Calculated properties

Formula  Symmetry  Case  experiment  Functional  Result
Fe3Ge2Mn3  Amm2  Co on the Mn site (site 1 of 2), 16.7% Co substitution  -  DFT (PBE)  cell length a 4.155 angstrom; b 5.142 angstrom; c 8.945 angstrom; mean dopant-site bond length (CN = 12) 2.560 angstrom; ΔV/V (per-atom volumes) -0.158 %
CdO3Zn2  Cm  -  -  DFT (PBEsol)  cell length a 12.16 angstrom; b 3.330 angstrom; c 8.062 angstrom
In5P4Sb  I-4m2  -  -  DFT (PBEsol)  cell length a 4.247 angstrom; c 29.94 angstrom; density 5.041 g/cc; mean distance to the closest neighbouring atom 2.581 angstrom; shortest interatomic distance 2.560 angstrom
CoMoNi3Si7  R3m  -  -  DFT (r2SCAN)  cell length a 3.780 angstrom; c 38.46 angstrom
1T-PtTe2  -  Bi on the Te site, 1 in every 18 substituted  -  r2SCAN+D3(BJ)  cell length a 4.046 angstrom; c 5.284 angstrom; mean dopant-site bond length (CN = 3) 2.784 angstrom; ΔV/V (per-atom volumes) 0.291 %
CsO6SeTe  Imma  -  -  DFT (PBE)  cell length a 7.147 angstrom; b 7.341 angstrom; c 10.25 angstrom
AlAs4Ga3  Cm  -  -  DFT (PBE)  cell length a 13.51 angstrom; b 4.075 angstrom; c 7.052 angstrom; density 4.657 g/cc; mean distance to the closest neighbouring atom 2.490 angstrom; lattice parameter β (conventional cell) 100.1 deg
As6BGa5  Pmm2  -  -  DFT (PBEsol)  cell length a 3.902 angstrom; b 11.78 angstrom; c 5.547 angstrom
zinc-blende AlSb  -  -  a = 6.136 Å (sphalerite, 298 K), density = 4.218 g/cm³ (sphalerite)  DFT (PBEsol)  cell length a 6.169 angstrom; density 4.209 g/cc; mean distance to the closest neighbouring atom 2.671 angstrom; average bond length from Al to its 4 closest atoms 2.671 angstrom
AlB2  P6/mmm  Zn on the Al site, 1 in every 18 substituted  -  DFT (PBEsol)  cell length a 3.002 angstrom; c 3.258 angstrom; mean dopant-site bond length (CN = 12) 2.398 angstrom; ΔV/V (per-atom volumes) 0.093 %
ReTe2  Pa-3  -  -  DFT (PBEsol)  cell length a 6.478 angstrom
AlB5Sb6  P3m1  -  -  DFT (PBEsol)  cell length a 3.759 angstrom; c 18.98 angstrom
SiSn  Pmm2  -  -  DFT (PBEsol)  cell length a 4.212 angstrom; b 4.248 angstrom; c 11.99 angstrom; density 4.544 g/cc; mean distance to the closest neighbouring atom 2.552 angstrom; closest contact distance among atoms other than hydrogen 2.437 angstrom
γ-AlH3  -  -  a = 5.381, b = 7.356, c = 5.775 Å (synchrotron X-ray powder diffraction, on the paper's own axes); AlH3 (R-3c): density = 1.48 g/cm³  DFT (PBEsol)  cell length a 5.412 angstrom; b 7.331 angstrom; c 5.735 angstrom; density 1.314 g/cc; mean distance to the closest neighbouring atom 1.712 angstrom; shortest interatomic distance 1.690 angstrom
Sn2CGe  R3m  -  -  DFT (PBEsol)  cell length a 3.902 angstrom; c 19.82 angstrom
alpha-O5V2  Pmmn  -  a = 11.512, b = 4.371, c = 3.564 Å (alpha, orthorhombic layered, Pmnm setting, X-ray diffraction, on the paper's own axes), density = 3.357 g/cm³ (rhombic, 291 K)  PBE+D3(BJ)  cell length a 3.560 angstrom; b 11.62 angstrom; c 4.391 angstrom; density 3.324 g/cc; mean distance to the closest neighbouring atom 1.699 angstrom; average spacing between neighboring layers 4.391 angstrom